First-principles data

At the r²SCAN shifted to the HSE06 gap level, HfMgO3 (space group R3c) shows an onset of direct absorption at 1 per μm of 6.95 eV, a calculated onset above band gap of 0.02 eV, an onset of direct absorption at 10 per μm of 7.09 eV, a direct absorption at 589 nm of 0.00 per μm and an efficiency of an ideal solar cell 0.5 μm thick by direct absorption of 0.0 %. According to r²SCAN+SOC, HgCrO4 (space group Cmcm) has a valence spin splitting of 0.00 meV, a valence spin splitting coefficient α of 0.00 eV Å, a conduction spin splitting of 0.00 meV and a conduction spin splitting coefficient α of 0.00 eV Å. According to DFT-r2SCAN, CRu6Zr2 (space group Fm-3m) has a reflectance (450 nm) of 53 %, a reflectance (550 nm) of 50 %, a reflectance (633 nm) of 48 % and a reflectance (650 nm) of 47 %. According to DFT-r2SCAN, BiCo5Sc12 (space group Immm) has an electrons per atom (filled shells, Sc 3d) of 1.9, a band centre from the Fermi level (filled shells, Sc 3d) of -1.48 eV, an electrons per atom (filled shells, Co 3d) of 8.0, a band centre from the Fermi level (filled shells, Co 3d) of -1.91 eV, an electrons per atom (filled shells, Bi 6s) of 1.7 and a band centre from the Fermi level (filled shells, Bi 6s) of -11.70 eV. At the DFT-r2SCAN level, As2Ba2OZn2 (space group C2/m) shows a bulk modulus of 56 GPa. At the r²SCAN+rVV10 level, ClHOTl2 (space group P21/m) shows a formation energy of -1.00 eV/atom. At the r²SCAN+SOC level, C30H18O6 (space group P-1) shows a valence spin splitting of 0.00 meV, a valence spin splitting coefficient α of 0.00 eV Å, a conduction spin splitting of 0.00 meV and a conduction spin splitting coefficient α of 0.00 eV Å. At the r²SCAN+rVV10 level, BiMg2Sn (space group P1) shows a resistivity times mean free path along worst axis of 458 ×10⁻¹⁶ Ω m². At the r²SCAN+U level, O12S3V2 (space group C2/c) shows a shear modulus of 44.9 GPa, a Young's modulus of 113 GPa, a Poisson ratio of 0.26, a density of 3.24 g/cm³, a hydrostatic bulk modulus of 72.2 GPa and a universal anisotropy index of 1.1. At the DFT-r2SCAN level, La5Sc2Y5 (space group C2/m) shows a formation energy of 0.07 eV/atom. According to r²SCAN+rVV10, C4H13NO6P2Zn (space group P-1) has a volume of 8.9 Å³/atom. In the lab, it shows a volume of 9.31 Å³/atom (130 K, diffraction). At the r²SCAN+rVV10 level, C7H12AgBrN2O7S (space group P-1) shows a mean Bader charge (Ag) of 0.60 e, a mean Bader charge (C) of 0.31 e, a mean Bader charge (O) of -1.31 e, a mean Bader charge (N) of -1.16 e, a mean Bader charge (H) of 0.45 e and a mean Bader charge (S) of 3.41 e. According to DFT-r2SCAN, Ru4SbZr3 (space group R-3m) has a wavelength (dip in reflectance) of 620 nm and a reflectance (dip in reflectance) of 49 %. According to DFT-r2SCAN, LaOTe2V (space group C2/m) has a mean Bader charge (La) of 1.95 e, a mean Bader charge (V) of 1.28 e, a mean Bader charge (O) of -1.36 e and a mean Bader charge (Te) of -0.94 e. At the DFT-r2SCAN level, Ru3Si5Sm2 (space group P4/mnc) shows a formation energy of -0.89 eV/atom. At the DFT-r2SCAN level, HgO6PbTi2 (space group C2/c) shows a volume of 15.6 Å³/atom. According to DFT-r2SCAN, the 193Ir Mössbauer spectrum of TaNiIrAl (space group F-43m) has an isomer shift against Ir metal (Ir) of 1.49 mm/s and a quadrupole splitting (Ir) of 0.00 mm/s. At the DFT-r2SCAN level, B2 HfPt (space group Pm-3m) shows a reflectance (450 nm) of 30 %, a reflectance (550 nm) of 64 %, a reflectance (633 nm) of 71 % and a reflectance (650 nm) of 72 %. At the r²SCAN+U level, CaCu2Eu2O6 (space group C2/c) shows a net magnetic moment of 1.27 μB/atom. According to DFT-r2SCAN, Sc3SeTe (space group P21/m) has an elastic constant (C11) of 113 GPa, an elastic constant (C12) of 62.4 GPa, an elastic constant (C13) of 51.5 GPa, an elastic constant (C22) of 117 GPa, an elastic constant (C23) of 53.2 GPa and an elastic constant (C33) of 83.8 GPa. At the DFT-r2SCAN level, Ba2RuO2Se2 (space group C2/m) shows a field gradient Vzz (Se) of -22.1 ×10²¹ V/m² and a field gradient's asymmetry (Se) of 0.33. At the r²SCAN shifted to the HSE06 gap level, Bi2ClNdO4 (space group P4/mmm) (remark: 4f levels left out) shows a calculated onset above band gap of 0.63 eV, an onset of direct absorption at 10 per μm of 4.29 eV, a direct absorption at 589 nm of 0.00 per μm and an efficiency of an ideal solar cell 0.5 μm thick by direct absorption of 5.0 %. According to r²SCAN+U, Cl6CoNa3 (space group P-1) has a net magnetic moment of 0.00 μB/atom. At the r²SCAN shifted to the HSE06 gap level, O3Sr2Zn (space group Pnma) shows a refractive index at 589 nm (along a) of 1.92, a refractive index at 589 nm (along b) of 1.94 and a refractive index at 589 nm (along c) of 1.91. At the r²SCAN+rVV10 level, Ag3At2Cl (space group Imm2) shows a hole mass (along c) of 0.30 m_e, a hole mass (along b) of 0.84 m_e and a hole mass (along a) of 2.0 m_e. At the DFT-r2SCAN level, Cu5GePt6 (space group Cmmm) shows a colour CIELAB (L*) of 80, a colour CIELAB (a*) of 2, a colour CIELAB (b*) of 0.00 and a colour CIELAB (C*) of 2. According to DFT-r2SCAN, SmBiW2O9 (space group Pnma) has a mean Bader charge (Sm) of 2.33 e, a mean Bader charge (Bi) of 1.99 e, a mean Bader charge (W) of 3.07 e and a mean Bader charge (O) of -1.16 e. At the DFT-r2SCAN level, LaMgMnSi2 (space group I-4m2) shows a mean interband ε2 from 800 to 2500 nm of 25. At the DFT-r2SCAN level, In3Ga4Ge2 (space group P-62m) shows an interband ε2 (3 eV) of 10 and an interband ε2 (5 eV) of 2.1. According to DFT-HSE06, half-Heusler BiNdPd (remark: 4f levels left out) has a calculated least direct gap of 0.77 eV. According to r²SCAN+rVV10, Au3Br2ClCs6 (space group C2/m) has a nearest neighbours (Cs–Cl) of 3.49 Å, a nearest neighbours (Cs–Au) of 3.56 Å and a nearest neighbours (Cs–Br) of 3.58 Å. According to DFT-r2SCAN, RhSc2Si3 (space group Cm) has an elastic constant (C46) of -7.2 GPa.